Calculated properties

Formula	Symmetry	System	measured	Functional	Remark	Result
ordered Ge0.5Si2.5C	R3m, rhombohedral	(0001)-plane biaxial strain: -1%	-	GFN1-xTB (tight binding)	doubtful: it relaxed to a cell whose proportions differ from the given one's by over 8%	volume per atom 16.2 Å3/atom
2H-copper gallium oxide	-	-	CuGaO2 (Pna21): band gap = 1.47 eV (powder, diffuse reflectance absorption edge)	TPSS	-	calculated minimum vertical band gap 1.765 eV
ZrMoN2	R-3m, rhombohedral	under 20 GPa	-	WC	-	DOS within ~0.2 eV of E_F 0.491 states/eV per atom; Fermi velocity averaged over the Fermi surface 5.208 10⁵ m/s
vacancy-ordered double perovskite Rb2SnCl6	Fm-3m	+3% uniaxial strain along [110]	-	MACE-MPA-0 (machine-learned potential)	-	strain energy per atom 0.936 meV atom⁻¹; uniaxial stress (tension positive) 0.304 GPa
ordered Ti0.5Hf0.5Si	Pmmm, orthorhombic	-	-	GGA-PBE	-	DOS within ~0.2 eV of E_F 0.484 states/eV per atom
HgZn3S4	Pm	+2% biaxial strain in the (010) plane	-	r²SCAN	-	lowest optical-branch frequency at the BZ center (negative for an imaginary mode) 32.50 cm-1
Ga4TeSeS2	P3m1, trigonal	-	-	PBE+D3(BJ)	-	volume per atom 24.3 Å3/atom
ThRu2Ge2	I4/mmm	-0.8% uniaxial strain along [110]	-	PET-OMat-S (machine-learned potential)	-	strain energy per atom 0.822 meV atom⁻¹; uniaxial stress (tension positive) -1.813 GPa
ordered AlAs0.5Sb0.5	R3m, rhombohedral	-	-	SevenNet-l3i5 (machine-learned potential)	-	K_0 56 GPa
Cr7MoN8	Cm, monoclinic	(001)-plane biaxial strain: +0.75%	-	MACE-MPA-0 (machine-learned potential)	-	strain energy per atom 0.901 meV atom⁻¹; direction-averaged in-plane stress σ_ip (positive for tension) 2.311 GPa
rutile titanium dioxide	-	+3% biaxial strain parallel to (100), zero out-of-plane strain	-	GFN1-xTB (tight binding)	-	strain energy per atom 17.64 meV atom⁻¹; direction-averaged in-plane stress σ_ip (positive for tension) 9.572 GPa
ordered Sc0.6Al0.4N	R-3m, rhombohedral	(0001)-plane biaxial strain: -4.5%	-	r²SCANh	-	calculated minimum vertical band gap 2.169 eV